First-principles data

Sc2GeSe [R-3m], on the lattice of Sc2GeS | r2SCAN meta-GGA | mean nearest-neighbor separation 2.671 Å | mean Se-site bond distance (CN = 6) 2.731 Å
InSnI2Br [Cm] | DFT (PBEsol) (remark: doubtful) | mean electronic dielectric constant ε_∞ 7.862 | orientationally averaged refractive index in the long-wavelength limit 2.804
Ca3NBi [P6_3/mmc] | r2SCAN meta-GGA | volume 24.9 Å^3/atom; vs lab value: Ca3NBi (Pm-3m): volume = 23.36 Å³/atom (diffraction)
Hg5S2Se3 [R3m] | r2SCAN meta-GGA | lowest optical phonon frequency at Γ (imaginary shown as negative) 16.20 cm⁻¹
NaAlSe2 [C2/c], under biaxial strain of +0.8% in the (001) plane | r2SCAN meta-GGA | volume 25.5 Å^3/atom
In4Al2As3Sb3 [P3m1], at the lattice parameters of In4Ga2As3Sb3 | HSE06 hybrid DFT | computed E_gap 0.00 eV
Ca2Co2AgAuGe4 [C222] | DFT (PBEsol) (remark: not the ground state) | ρ 7.387 g/cm³ | mean nearest-neighbor separation 2.610 Å | a-axis lattice constant 5.850 Å | lattice parameter b 10.40 Å | c lattice constant 5.865 Å | avg. distance from Au to its 4 NNs 2.477 Å
Fe [Fm-3m], under 2.5 GPa pressure | r2SCAN meta-GGA (remark: doubtful) | C44 276.4 GPa | Poisson's ratio ν_H in the Hill approximation 0.257 | longitudinal acoustic velocity (polycrystalline average) 7.848 km/s | transverse wave speed c_T in a polycrystalline solid 4.491 km/s | Debye temperature derived from elastic moduli 693.0 K; vs lab value: Fe (Im-3m) at ambient pressure: longitudinal speed of sound = 5.96 km/s, transverse speed of sound = 3.23 km/s (293 K, isotropic solid); Fe (phase not stated) at ambient pressure: Debye temperature = 470 K (mostly from low-temperature calorimetry); Fe (α) at ambient pressure: Poisson's ratio = 0.29 (298 K, isotropic solid)
Ru2CuZn [P4mm] | PET-MAD-S 1.6 (machine-learned potential) | lowest optical phonon frequency at Γ (imaginary shown as negative) 132.6 cm⁻¹
Ir2PbGe [P-6m2] | RPA@r2SCAN | ΔE_mix vs. P63/mmc IrPb and P63/mmc IrGe 71.05 meV/atom
Ba2Cu3O5 [Cmmm] | r2SCAN meta-GGA | volume 14.9 Å^3/atom
KNa2SbS2Se2 [Fmm2] | DFT (PBEsol) (remark: doubtful: the cell and its end members may not have kept one structure) | ΔE_mix vs. Fmm2 Na3SbS2Se2 and Fmm2 K3SbS2Se2 -15.21 meV/atom
ScAgCuMg [F-43m] | r2SCAN meta-GGA | volume 17.5 Å^3/atom
SrPdCuGe2 [I-4m2], under 16 GPa pressure | HSE06 hybrid DFT | lowest optical phonon frequency at Γ (imaginary shown as negative) 67.62 cm⁻¹
ordered SrZn0.75Hg0.25As [P1] | MACE-MPA-0 (machine-learned potential) | bulk modulus B 40 GPa
La3SnO [Pm-3m] | HSE06 hybrid DFT | density of states within about 0.4 eV of the Fermi energy 0.757 states/eV per atom
ZrRhNiCu [Pmmm] | DFT-LDA | volume 13.4 Å^3/atom
CsCu2BiCl6 [R-3], under 0.5 GPa pressure | r2SCAN meta-GGA (remark: without LO-TO splitting) | top zone-centre optical mode 274 cm⁻¹
Zr2Fe2Sn [Cmmm] | MACE-MPA-0 (machine-learned potential) | bulk modulus B 104 GPa
GaSBr [Pmn2_1] | MACE-MPA-0+D3(BJ) (machine-learned potential) | bulk modulus B 17 GPa
NaCuC2 [P4/mmm] | r2SCAN+D4 | formation energy per atom 0.27 eV per atom
Au2HgSiS2Se2 [C2] | PET-OMat-S (machine-learned potential) | volume 28.7 Å^3/atom
RbHS [P2_1/m] | TPSS | volume 28.0 Å^3/atom
Ba4Ga3Si5 [P3m1] | r2SCAN meta-GGA | volume 26.3 Å^3/atom